Computed values

SnP₃ (tin triphosphide) (#166) by DFT-PBEsol -> phonon-limited basal-plane resistivity at 300 K 50.13 uOhm cm, 300 K lattice-scattering resistivity along c 22.91 uOhm cm, electron-phonon coupling constant λ 0.442, electronic mean free path ℓ at 300 K 8.923 nm
ordered CaTe₀.₇₅Se₀.₂₅ (#221) by PET-OMAD-S (machine-learned potential) -> Voigt–Reuss–Hill shear modulus 26.31 GPa, isotropic Young's modulus in the Voigt–Reuss–Hill (VRH) scheme 63.84 GPa, highest zone-center phonon frequency of the computed cell 191.1 cm^-1, enthalpy of mixing ΔH_mix from the Fm-3m end members CaSe and CaTe 30.65 meV per atom, ν (Hill average) 0.213, isotropic aggregate VP 4.077 km/s
magnesite (magnesium carbonate) (#167) by DFT (r2SCAN) (remark: doubtful: it includes the strain energy of another functional's geometry) -> heat of formation -2.2 eV per atom [measured: formation enthalpy = -1095.8 kJ/mol, or -2.2714 eV/atom (298 K)]
marcasite FeS2 (Pnnm), +1.5% uniaxial strain along [001] by DFT (LDA) -> strain energy per atom 2.750 meV per atom, tension-positive uniaxial stress 4.514 GPa
rock-salt barium sulphide (#225) by MACE-MPA-0+D3(BJ) (machine-learned potential) -> volume per atom 33 Å³ per atom [measured: volume = 32.58 Å³/atom (diffraction)]
NaSbN2 (R-3m) by SCAN -> volume per atom 12 Å³ per atom
MoAg (#129) by DFT-PBEsol -> heat of formation 0.4 eV per atom
body-centered tetragonal indium, uniaxial [100] strain of +1.2% by DFT-PBEsol -> DOS within ~0.2 eV of EF 0.444 states/eV per atom, average Fermi velocity 15.05 10⁵ m/s, unscreened plasma energy averaged over polarisation directions 10.78 eV, orientation-averaged ρλ product 6.867 10⁻¹⁶ Ω m² [measured: unstrained In (I4/mmm): plasma energy = 10.9 eV (unrestricted Drude plus two-Lorentz fit)]
FeAs2 (Pnnm), -1.5% uniaxial strain along [100] by LDA (VWN) -> calculated band gap 0.3 eV [measured: unstrained FeAs2 (marcasite, Pnnm): band gap = 0.2 eV (single crystal, electrical resistivity)]
CaMg₂N₂ (calcium magnesium nitride) (#164) by PET-OMat-S+D3(BJ) (machine-learned potential) -> isotropic average of the lattice thermal conductivity tensor at 300 K 16.28 W/(m·K), κL (⊥ c, 300 K) 17.50 W/(m·K), c-axis lattice thermal conductivity at 300 K 13.86 W/(m·K), directionally averaged lattice thermal conductivity at 300 K without isotope scattering 16.79 W/(m·K)
InAlN2 (P3m1) by DFT-PBEsol -> volume per atom 13 Å³ per atom
Al₆WCu (#123) by SevenNet-l3i5 (machine-learned potential) -> volume per atom 15 Å³ per atom
CuBa₂O₂Cl (#166), uniaxial [0001] strain of +1.5% by DFT-PBEsol (remark: without LO-TO splitting) -> highest Γ-point phonon frequency 641 cm^-1
AlB2-type niobium diboride (#191) by DFT-PBEsol -> volume per atom 9 Å³ per atom
rock-salt HfC (Fm-3m) by DFT-PBEsol -> DOS within ~0.2 eV of EF 0.144 states/eV per atom, Voigt–Reuss–Hill shear modulus 191.4 GPa, isotropic Young's modulus in the Voigt–Reuss–Hill (VRH) scheme 459.4 GPa, elastic stiffness constant C11 553.0 GPa, elastic stiffness constant C12 106.7 GPa, elastic stiffness constant C44 172.7 GPa [measured: shear modulus = 193 GPa (B1 NaCl), Young's modulus = 464 GPa, C11 = 500 GPa, C12 = 114 GPa (B1 NaCl, 298 K), C44 = 180 GPa]
ordered Li₂Te₀.₂₅S₀.₇₅ (#221) by DFT (LDA) -> me* 0.36 m0